DFT results

Compound & Symmetry & System & Method & Remark & Result & measured \\
\hline
Ba$_2$Cd$_2$O$_2$SeTe & P3m1, #156 & - & SOGGA & doubtful: it includes the strain energy of another functional's geometry & E$_{form}$ -1.6 eV per atom & - \\
ScTiN & P-6m2 & - & HISS+SOC & - & calculated energy band gap 0.0 eV & - \\
NbRhAu & I4mm, #107 & - & HSE & doubtful: it includes the strain energy of another functional's geometry & E$_{form}$ -0.4 eV per atom & - \\
K2SrCdCl6 & Fm-3m & - & GGA-PBEsol & - & average volume per atom 31 A^3/atom & - \\
CdGa$_2$SnAs$_4$ & I-42m, #121 & - & HISS & - & electron effective mass 0.06 m_e & - \\
N$_2$O & Pnma, #62 & - & LDA & - & average volume per atom 13 A^3/atom & - \\
ZrHfAlC & P-3m1, #164 & on the lattice of ZrNbAlC & r²SCAN & doubtful & total EPC strength λ 0.250 & - \\
Cs$_2$MgCdAs$_2$ & P-4m2, #115 & - & PET-OMAD-S (machine-learned potential) & - & E$_{form}$ -0.6 eV per atom & - \\
C49 HfGe$_2$ & - & -0.75% biaxial strain in the (001) plane & r²SCAN+D3(BJ)-ATM & - & average volume per atom 17 A^3/atom & unstrained HfGe2 (Cmcm): volume 18.03 Å³/atom (diffraction) \\
CdInAsS & R3m, #160 & - & GGA-PBEsol & without LO-TO splitting & maximum zone-center phonon frequency (no LO-TO splitting) 270 cm-1 & - \\
W$_3$Fe & R-3m, #166 & - & HSE & - & E$_{form}$ 0.2 eV per atom & - \\
RbKAu2C4 & P-4m2 & - & GGA-PBEsol & - & one-third of the trace of the high-frequency dielectric tensor 4.194; long-wavelength index of refraction (isotropic average) 2.048; extraordinary minus ordinary refractive index -0.416 & - \\
Ta$_3$VC$_2$ & Pm, #6 & - & GGA-PBEsol & - & electron-phonon resistivity at 300 K 22 micro-ohm cm & - \\
K2Mg2SbBi & P4mm & - & PET-OMat-S (machine-learned potential) & - & E$_{form}$ -0.5 eV per atom & - \\
GeCu$_2$O$_4$ & Fddd, #70 & +2% biaxial strain in the (110) plane & CHGNet 0.3.0 (machine-learned potential) & - & average volume per atom 11 A^3/atom & - \\
EuCuGe$_3$ & I4mm, #107 & - & vdW-DF2 & - & density of states N(E) averaged over approximately E$_F$ ± 0.2 eV 0.597 states/eV per atom; spin polarisation near the Fermi level 49.14 %; largest local magnetic moment (spin contribution) 6.594 μB & - \\
TaFeIr$_2$ & I-4m2, #119 & on the lattice of CrFeIr2 & r²SCAN & without LO-TO splitting & maximum zone-center phonon frequency (no LO-TO splitting) 265 cm-1 & - \\
TiGeO4 & P21/c & - & GGA-PBEsol & - & average volume per atom 10 A^3/atom & - \\
Hf$_4$Si$_3$GeS$_4$ & I-42m, #121 & - & r²SCAN+rVV10 & - & average volume per atom 17 A^3/atom & - \\
Sc2RhAu & P4/mmm & - & MACE-MPA-0 (machine-learned potential) & - & Hill-averaged shear modulus G$_H$ 38.33 GPa; VRH-averaged elastic modulus E 102.0 GPa; stiffness matrix element C11 148.0 GPa; stiffness matrix element C12 76.91 GPa; stiffness matrix element C13 80.30 GPa; stiffness matrix element C33 135.6 GPa & - \\
ordered In$_{0.8}$Al$_{0.2}$P & R3m, #160 & - & r²SCAN & - & electron effective mass 0.10 m_e & - \\
NbIr & P4/mmm & +1.6% biaxial strain in the (110) plane & GGA-PBEsol & - & average volume per atom 16 A^3/atom & unstrained NbIr (P4/mmm): volume 15.67 Å³/atom (diffraction) \\
ordered Al$_{0.25}$In$_{0.25}$Ga$_{0.5}$P$_{0.75}$As$_{0.25}$ & Cm & - & GGA-PBEsol & - & average volume per atom 22 A^3/atom & - \\
Ti$_2$Ag$_3$ & C2/m, #12 & - & AM05+SOC & - & calculated energy band gap 0.0 eV & - \\
Ba2ZnTe2F2 & P-4m2 & - & HSE & - & a 4.424 angstrom; unit-cell edge length c 9.660 angstrom; ρ 5.561 g/cm^3; mean nearest-neighbour (NN) spacing 2.680 angstrom & - \\
Al$_3$NPAs & Imm2, #44 & - & revTPSS & - & average volume per atom 17 A^3/atom & - \\
Sn$_5$SSe$_3$Te & R3m, #160 & - & GGA-PBEsol & - & E$_{form}$ -0.4 eV per atom & - \\
ordered Ge$_{0.125}$Si$_{0.875}$ & P-4m2, #115 & -3% uniaxial strain along [001] & GGA-PBEsol & - & average volume per atom 20 A^3/atom & - \\
LaNdIn2O2 & Imma & - & r²SCAN & - & E$_{form}$ -2.3 eV per atom & - \\
VMoN$_2$ & Pnnm, #58 & - & GGA-PBEsol & - & bulk modulus B 367 GPa & - \\
AlB$_4$N$_3$P$_2$ & R3m, #160 & -3% biaxial strain in the (0001) plane, other dimensions held & GGA-PBEsol & - & calculated energy band gap 0.0 eV & - \\
chalcopyrite MgSiN2 & I-42d & +1% biaxial strain in the (001) plane & vdW-DF2 & - & average volume per atom 11 A^3/atom & - \\